Simulation summary

## Sn2Cs2Cl3Br3 (space group P4mm)
PBE+D3 results
V/N: 37 Å3/atom

## LaMg2Te3F (space group P-6m2), +2.4% biaxial strain in the (0001) plane
DFT-PBE results
V/N: 27 Å3/atom

## ZrLi2TeO6 (space group R3), +0.8% biaxial strain in the (0001) plane
LDA+SOC results
V/N: 10 Å3/atom
lab value: unstrained ZrLi2TeO6 (R3): volume 10.69 Å³/atom (diffraction)

## NaKF2 (space group R-3m)
CHGNet 0.3.0 (machine-learned potential) results
V/N: 16 Å3/atom

## ScTaO4 (space group P-4m2)
DFT-r2SCAN results
V/N: 11 Å3/atom

## Co5Ru (space group C2/m)
DFT-PBEsol results
V/N: 11 Å3/atom

## RuZrGe2Si2 (space group C2), -2% uniaxial strain along [010]
DFT-PBE results
V/N: 16 Å3/atom

## Ir3CeB2 (space group P6/mmm)
MACE-MPA-0 (machine-learned potential) results
V/N: 14 Å3/atom
lab value: volume 13.48 Å³/atom (diffraction)

## GaAl2As3 (space group P3m1)
GFN1-xTB (tight binding) results
V/N: 22 Å3/atom

## rutile titanium(IV) oxide, +1% uniaxial strain along [001]
MACE-MPA-0 (machine-learned potential) results
V/N: 11 Å3/atom
lab value: unstrained TiO2 (P42/mnm): volume 10.38 Å³/atom (diffraction)

## KLuS2 (space group R-3m)
DFT (LDA) results
V/N: 23 Å3/atom
lab value: volume 24.61 Å³/atom (301 K, diffraction)

## FeNi (space group R-3m)
EAM (force field) results
V/N: 11 Å3/atom
lab value: FeNi (P4/mmm): volume 11.49 Å³/atom (diffraction)

## SnFe4Ti2C (space group P4/mmm), at 8 GPa
DFT-PBEsol results
V/N: 11 Å3/atom

## Pt2GeSi (space group P4/mmm), at 2 GPa
PET-OMat-S (machine-learned potential) results
V/N: 16 Å3/atom

## AlInCdO4 (space group R3m), at 4.5 GPa
DFT-PBE results
V/N: 12 Å3/atom

## PtTiZr2Si4 (space group Pm)
DFT-PBEsol results
V/N: 16 Å3/atom

## GeSiO4 (space group C2)
DFT-PBE results
V/N: 16 Å3/atom

## TiZr2SiO8 (space group Cmmm), -1% uniaxial strain along [100]
MACE-MPA-0 (machine-learned potential) results
V/N: 11 Å3/atom

## W2CrBa4O12 (space group R-3m)
PBE+U results
V/N: 14 Å3/atom

## HfC (space group P63/mmc)
PET-OMat-S (machine-learned potential) results
V/N: 15 Å3/atom

## ZrHf3O8 (space group Cmmm), at 7.5 GPa
MACE-MPA-0 (machine-learned potential) results
V/N: 11 Å3/atom

## InScS2Te (space group Imm2)
PET-OMat-S (machine-learned potential) results
V/N: 34 Å3/atom

## R8 Ge (space group R-3)
GFN1-xTB (tight binding) results
V/N: 22 Å3/atom
lab value: Ge (Fd-3m): volume 22.63 Å³/atom (diffraction)

## Nb2CAl MAX phase (space group P63/mmc)
SevenNet-0 (machine-learned potential) results
V/N: 15 Å3/atom

## HfGeSiN4 (space group I212121)
DFT-PBEsol results
V/N: 11 Å3/atom

## GaPbTe (space group R-3m)
r2SCAN+rVV10 results
V/N: 32 Å3/atom

## C54 TiSi2 (space group Fddd), +2% uniaxial strain along [010]
DFT-PBEsol results
V/N: 14 Å3/atom
lab value: unstrained TiSi2 (Fddd): volume 14.14 Å³/atom (diffraction)

## Cs2AgInCl6 double perovskite (space group Fm-3m), -1% uniaxial strain along [111]
MACE-MPA-0+D3(BJ) (machine-learned potential) results
V/N: 29 Å3/atom
lab value: unstrained Cs2AgInCl6 (Fm-3m): volume 28.68 Å³/atom (213 K, diffraction)

## SnSi3O8 (space group Cmmm), -1.6% uniaxial strain along [001]
DFT (LDA) results
V/N: 9 Å3/atom

## Si4GeC3 (space group P-43m), +0.5% uniaxial strain along [111]
SevenNet-l3i5 (machine-learned potential) results
V/N: 13 Å3/atom

## Sn2Zr2CGe3 (space group R3m)
DFT-r2SCAN results
V/N: 25 Å3/atom

## GaAlP2 (space group Cm), Cm order with 50% unlike pairs
DFT-PBEsol results
V/N: 20 Å3/atom